Calculated properties

HSE06 run on tetragonal NiCo3Mn4(110) surface (P4/mmm, no. 123), d_slab = 10.0 Å finished: computed band gap = 0.00 eV
HSE06 run on orthorhombic Zn5Au6Mg(001) surface (Immm, no. 71), d_slab = 13.1 Å finished: computed band gap = 0.00 eV
LDA run on hexagonal RuTiP(10-10) surface (P-62m, no. 189), d_slab = 21.5 Å finished: computed band gap = 0.00 eV; vs experiment: bulk RuTiP (P-62m): band gap 0 eV (a metal, no gap)
r2SCAN+rVV10 run on rhombohedral NiPdF6 (R-3, no. 148) finished: computed band gap = 1.43 eV
HSEsol run on MgCa2Ba, film, in (110) orientation,, about 12 Å thick, orientation given in the ordered crystal's axes, with lithium in place of the outermost calcium finished: computed band gap = 0.00 eV
PBEsol run on monoclinic Sn2Au2Pd (C2/c, no. 15) finished: computed band gap = 0.00 eV
PBEsol run on RhZnSb (F-43m), (110) surface, 8.6 Å film finished: computed band gap = 0.00 eV
GW (G0W0@r2SCAN) run on orthorhombic PdBaSe2 (Cmcm, no. 63) finished: computed band gap = 0.79 eV
HSE06 run on BaNiF6, (11-20) film, about 11 Å thick, with Br for the outermost F (remark: doubtful: the run may have ended in a false, metastable or unconverged electronic or spin state) finished: computed band gap = 0.00 eV
HSE06 run on monoclinic SnCdO3(010) surface (P2_1/m, no. 11), d_slab = 11.4 Å finished: computed band gap = 2.27 eV; vs experiment: bulk SnCdO3 (Pnma): optical gap 3.0 eV (at an unstated temperature)
HSE06 run on Mo3Al8 (C2/m), (100) surface, 13.5 Å film finished: computed band gap = 0.00 eV
HSE06 run on Cu2CdAlTe4 (Fmm2) finished: computed band gap = 0.00 eV